Calculated properties

formula; space group; system; method; remark; result; measured
trigonal Co6Ta3AsP5; P31c; dopants on mutually distant sites; DFT (r2SCAN); -; "near-Fermi-level density of states (DOS, window half-width ≈ 0.4 eV) 0.554 states/eV per atom; pair interaction energy (negative = attractive) -0.035 eV"; -
Pd3CuSe6; R3; Fe substituting for Pd (site 1 of 3), 1 in 12; r2SCAN+rVV10; doubtful; ΔE_sub 0.6 eV; -
rhombohedral TiKS2; R3m; (11-20) face, 7.1 Å slab; TM; -; calculated direct gap Eg,dir 0.274 eV; -
trigonal CdPb2Te3; P-3m1; (10-10) face, 11.6 Å slab; DFT (PBEsol); -; electron affinity χ 4.2 eV; -
NaBH3; P-1; (110) surface, 11.2 Å film; DFT (LDA); -; electron affinity χ 1.1 eV; -
monoclinic magnesium sesquicarbide; P21/c; -; HSEsol; -; "calculated largest energy gap near the Fermi level 2.378 eV; calculated electronic gap between occupied and empty levels 2.378 eV"; -
rhombohedral Ni2TiZrGe2; R3m; (11-20) face, 8.1 Å slab; DFT (PBEsol); -; surface energy 2.3 J m-2; -
orthorhombic Cr5B2P; Fmmm; -; DFT (r2SCAN); -; "lattice constant a 7.783 angstrom; b-axis lattice constant 7.785 angstrom; unit-cell parameter c 10.27 angstrom"; -
Np2Ni2In; P4/mbm; Ga substituting for In, 1 in 6; DFT (PBEsol); not the ground state; ΔE_sub -0.5 eV; -
HfZr7N8; C2/m; C substituting for N (site 4 of 4), 1 in 24; r2SCAN+SOC; -; near-Fermi-level density of states (DOS, window half-width ≈ 0.4 eV) 0.315 states/eV per atom; -
Hf4Ti2CN5; P1; neutral Hf vacancy (site 2 of 4), 24-atom cell; hybrid DFT (HSE06); -; near-Fermi-level density of states (DOS, window half-width ≈ 0.4 eV) 0.220 states/eV per atom; -
tetragonal Au4NiY5; P4/mmm; (1 0 1) face, 3.4 Å slab; DFT (PBEsol); -; work function φ 3.5 eV; -
monoclinic Co5Cr; C2/m; (1 0 0) face, 3.7 Å slab; DFT (PBEsol); doubtful; work function φ 4.6 eV; -
tetragonal AlHg2AgSe4; I-42m; substitutional In on the Hg site (In_Hg), 1 out of 8; DFT (LDA); doubtful: it includes the strain energy of another functional's geometry; ΔE_sub -0.1 eV; -
tetragonal Ca4Pb3BaTe8; I4/mmm; -; DFT (PBEsol); -; enthalpy of formation -1.2 eV/atom; -
SrRhPdP2; I-4m2; (100) surface, 4.1 Å film; DFT (PBEsol); -; work function φ 3.5 eV; -
tetragonal Ag3ScCa2; P4/mmm; substitutional In on the Ag site (In_Ag) (14-fold site), 1 out of 12; DFT (r2SCAN); -; near-Fermi-level density of states (DOS, window half-width ≈ 0.4 eV) 0.691 states/eV per atom; -
tetragonal sodium orthoantimonate; P4122; -; DFT (PBEsol); -; mean atomic volume 12 A^3/atom; Na3SbO4 (P2/c): volume = 12.21 Å³/atom (diffraction)
Ba4SrZn5; P4/mmm; (101) surface, 11.6 Å film; DFT (LDA); -; work function φ 1.8 eV; -
tetragonal Ir3MoTi4; I4/mmm; (1 0 0) face, 10.9 Å slab; hybrid DFT (HSE06); -; calculated bandgap 0.0 eV; -
cubic caesium hexafluorotitanate; Fm-3m; (1 1 0) face, 12.7 Å slab; HISS+SOC; -; ionization energy 10.6 eV; -
In4Al3Sb7; Imm2; Cd substituting for In (site 2 of 2), 1 in 8; DFT (PBEsol); -; ΔE_sub 0.5 eV; -
tetragonal Mo2Ta; P4/mmm; (1 1 0) face, 6.7 Å slab; DFT (r2SCAN); -; calculated bandgap 0.0 eV; -
FeGe5N6O3; P1; far pair; TASK; -; "net μ_spin per cell 8 μ_B; largest single-site spin moment (m_max) 3.828 μ_B"; -